SnZn3O4 [#8] / LDA (remark: doubtful: it includes the strain energy of another functional's geometry) / formation energy per atom: -1.4 eV per atom
Pd2NiSi6 [#139] / PBE / formation energy per atom: -0.2 eV per atom
ScVTe4 [#187] / LDA (remark: doubtful: it includes the strain energy of another functional's geometry) / formation energy per atom: -0.5 eV per atom
TiSn2Se6 [#148] / PET-MAD-S 1.6 (machine-learned potential) (remark: doubtful: it includes the strain energy of another functional's geometry) / formation energy per atom: -0.7 eV per atom
Nb4TiC2N3 [P-6m2] / MACE-MPA-0 (machine-learned potential) / formation energy per atom: -0.7 eV per atom
Cd2SnS3 [#164] / PET-OMat-S (machine-learned potential) / formation energy per atom: -0.5 eV per atom
ScHfSi [P63/mmc] / PBEsol / formation energy per atom: -0.6 eV per atom
GeSi4C4Sn [R3m] / revPBE+D3(BJ) / formation energy per atom: 0.3 eV per atom
ZrGeSiO6 [#3] / rSCAN (remark: doubtful: it includes the strain energy of another functional's geometry) / formation energy per atom: -2.7 eV per atom
InGa3Te4 [P3m1] / LDA / formation energy per atom: -0.3 eV per atom
Na3InF6 [#225] / PBEsol / formation energy per atom: -2.6 eV per atom
CuGeSSe [#6] / LDA (remark: doubtful: it includes the strain energy of another functional's geometry) / formation energy per atom: -0.2 eV per atom
Ca2GaTaO6 [#87] / PBEsol / formation energy per atom: -2.9 eV per atom
AgScSe2 [I41/amd] / PBE / formation energy per atom: -1.0 eV per atom
FePtNi2 [#166] / PET-OMat-S (machine-learned potential) / formation energy per atom: 0.0 eV per atom
Ta6CN2 [#12] / PBEsol / formation energy per atom: -0.9 eV per atom
SrO [#194], P63/mmc before relaxation / MS2 (remark: doubtful: it includes the strain energy of another functional's geometry) / formation energy per atom: -2.7 eV per atom [experimental value: SrO (Fm-3m): formation enthalpy -592 kJ/mol (298 K, Kubaschewski thermochemical tables)]
InGaTe2 [#186] / SevenNet-l3i5+D3(BJ) (machine-learned potential) / formation energy per atom: -0.3 eV per atom
Ti3MoAl8 [Imm2] / MACE-MPA-0 (machine-learned potential) / formation energy per atom: -0.4 eV per atom
Al2SiO5 [#63] / PBE / formation energy per atom: -2.8 eV per atom [experimental value: Al2SiO5 (sillimanite, Pnma): formation enthalpy -2587.8 kJ/mol (298 K)]
Cd4S3Se [#156] / PBE+D3(BJ) / formation energy per atom: -0.7 eV per atom
TaReS3Se [P3m1] / LDA (remark: doubtful: it includes the strain energy of another functional's geometry) / formation energy per atom: -0.8 eV per atom
BaHg2As2 [#139] / PET-OMat-S (machine-learned potential) / formation energy per atom: -0.4 eV per atom
SrCaH4 [#31] / PBEsol / formation energy per atom: -0.6 eV per atom